In experiments on CuPd (Pm-3m), the volume is 13.34 Å³/atom (diffraction). At the DFT (r2SCAN) level, B2 CuPd (No. 221) shows a cell volume per atom of 13.2 Å3/atom.
According to RPBE, CuTiS₂ (No. 164) has a cell volume per atom of 15.9 Å3/atom.
Experiment gives unstrained TiSb2 (I4/mcm) a volume of 21.42 Å³/atom (293 K, diffraction). According to vdW-DF2, TiSb₂ (No. 140) ((001) biaxial strain, ε = +0.5%) has a cell volume per atom of 25.1 Å3/atom.
At the PET-OMAD-S (machine-learned potential) level, Hf2TaC2N (P-3m1) shows a cell volume per atom of 11.5 Å3/atom.
Experimentally, ZnO (P63mc) at ambient pressure has a volume of 11.80 Å³/atom (diffraction). According to DFT (LDA), B3 ZnO (external pressure of 2 GPa) has a cell volume per atom of 11.2 Å3/atom.
At the GFN1-xTB (tight binding) level, zinc blende SnGe ((001) biaxial strain, ε = -1.6%) shows a cell volume per atom of 27.9 Å3/atom.
At the optB88-vdW level, MgZn₂SSe₂ (No. 119) shows a cell volume per atom of 23.1 Å3/atom.
When AlAs (F-43m) at ambient pressure is measured, the volume is 22.67 Å³/atom (diffraction). At the DFT (r2SCAN) level, zinc-blende AlAs (F-43m) (at 0.5 GPa) shows a cell volume per atom of 22.8 Å3/atom.
According to PET-OMAD-S (machine-learned potential), Sr₄H₄Br₃Cl (No. 107) has a cell volume per atom of 20.3 Å3/atom.
At the PET-OMat-S (machine-learned potential) level, VZr₂N₃ (No. 164) shows a cell volume per atom of 11.1 Å3/atom.
According to DFT (r2SCAN), CdSi₂ (No. 164) has a cell volume per atom of 19.9 Å3/atom.
Experimentally, ZnTe (F-43m) has a volume of 28.08 Å³/atom (diffraction). According to PET-OMat-S (machine-learned potential), ZnTe (F-43m) has a cell volume per atom of 29.5 Å3/atom.